{"formula": "CsVCl3", "sg": "P6_3/mmc, hexagonal", "observed": "volume = 26.79 Å³/atom (diffraction)", "xc": "MACE-MPA-0 (machine-learned potential)", "V/N [Å³ per atom]": 28.0}
{"formula": "HfCu4Zn", "sg": "F-43m, cubic", "case": "under uniaxial strain of -1% in the [110] direction", "xc": "r²SCAN", "V/N [Å³ per atom]": 13.3}
{"formula": "In2GaSb3", "sg": "C2/m, monoclinic", "case": "Immm ordering", "xc": "GGA-PBEsol", "V/N [Å³ per atom]": 26.0}
{"formula": "Ti5Ga2N3", "sg": "R-3m", "case": "at 6 GPa", "xc": "GGA-PBEsol", "V/N [Å³ per atom]": 11.6}
{"formula": "C6H11NO2", "sg": "Pna2_1, orthorhombic", "case": "under an applied pressure of 8 GPa", "xc": "rVV10", "V/N [Å³ per atom]": 6.4}
{"formula": "LiPtSn", "sg": "F-43m", "xc": "HSE", "V/N [Å³ per atom]": 19.4}
{"formula": "Mg5Y", "sg": "P6/mmm, hexagonal", "xc": "GGA-PBEsol", "V/N [Å³ per atom]": 24.6}
{"formula": "C10H10Cl4N2Pt", "sg": "C2/m, monoclinic", "observed": "volume = 11.74 Å³/atom (173 K, diffraction)", "xc": "r²SCAN+D3(BJ)", "V/N [Å³ per atom]": 11.4}